Compound & Space group & System & Functional & Volume [Å³ per atom] & experiment \\
\hline
HfNbTi$_2$Si$_4$ & Pmmm, no. 47 & - & DFT-r2SCAN & 15.6 & - \\
TaVO$_5$ & Pm, no. 6 & - & PW91 & 12.8 & TaVO5 (Pnma): volume 16.19 Å³/atom (diffraction) \\
yttrium tantalate & Cmmm, no. 65 & - & LAK & 13.5 & YTaO4 (P2/c): volume 12.22 Å³/atom (diffraction) \\
cotunnite (lead(II) chloride) & Pnma, no. 62 & +2.4% (010) biaxial strain & DFT-PBEsol & 26.2 & unstrained PbCl2 (Pnma): volume 25.91 Å³/atom (diffraction) \\
Li$_2$PbSi & P6$_3$/mmc, no. 194 & under 1 GPa & LAK & 22.9 & - \\
rutile titania & P4$_2$/mnm, no. 136 & +1.2% (001) biaxial strain & GFN1-xTB (tight binding) & 9.4 & unstrained TiO2 (P42/mnm): volume 10.41 Å³/atom (diffraction) \\
TiWO5 & Pmc21 & - & DFT-PBEsol & 16.0 & - \\
copper gallium telluride & I4$_1$/amd, no. 141 & - & PET-MAD-S 1.6 (machine-learned potential) & 22.7 & - \\
ZnCd3Te4 & P-43m & - & WC & 32.9 & - \\
Sn2SSe3 & P-3m1 & - & PBE+D3(BJ) & 23.6 & - \\
face-centered cubic niobium metal & - & - & DFT-PBE & 18.7 & Nb (Im-3m): volume 17.98 Å³/atom (diffraction) \\
Ga$_2$NP & Cm, no. 8 & [001] axis strained uniaxially by +0.5% & PET-OMAD-S (machine-learned potential) & 15.4 & - \\
Ti$_3$MoS$_7$Se & P3m1, no. 156 & - & PBE+D3(BJ) & 18.3 & - \\
Pb2SSe & P4/mmm & - & DFT (LDA) & 25.8 & - \\
Mg$_3$Cu$_5$ & C222, no. 21 & [001] axis strained uniaxially by -2% & PET-MAD-S 1.6 (machine-learned potential) & 13.9 & - \\
YReOs$_2$Si$_2$ & Cmmm, no. 65 & under 1.5 GPa & PET-OMAD-S (machine-learned potential) & 15.9 & - \\
Cu$_2$CdAuCe$_4$ & Pmmm & - & DFT-PBE & 22.6 & - \\
Eu$_2$PrGa$_4$Al$_7$ & Immm, no. 71 & - & PBE+U & 20.7 & - \\
RbBSe$_3$ & P2$_1$/c, no. 14 & +0.8% (100) biaxial strain & DFT-r2SCAN & 28.0 & unstrained RbBSe3 (P21/c): volume 26.77 Å³/atom (diffraction) \\
InGa$_3$AlAs$_5$ & Imm2, no. 44 & - & SevenNet-0 (machine-learned potential) & 24.8 & - \\
PtSeTe & P3m1, no. 156 & - & rev-vdW-DF2 & 22.6 & - \\
Zr10Al3Sb3 & P-62m & +1.2% biaxial strain in the (0001) plane & SevenNet-l3i5 (machine-learned potential) & 22.1 & - \\
TiPtCuAl$_3$ & Amm2, no. 38 & under 6 GPa & PET-MAD-S 1.6 (machine-learned potential) & 13.9 & - \\
Sm$_{12}$Mn$_6$Hg & Im$\bar{3}$, no. 204 & - & DFT-PBE & 25.6 & - \\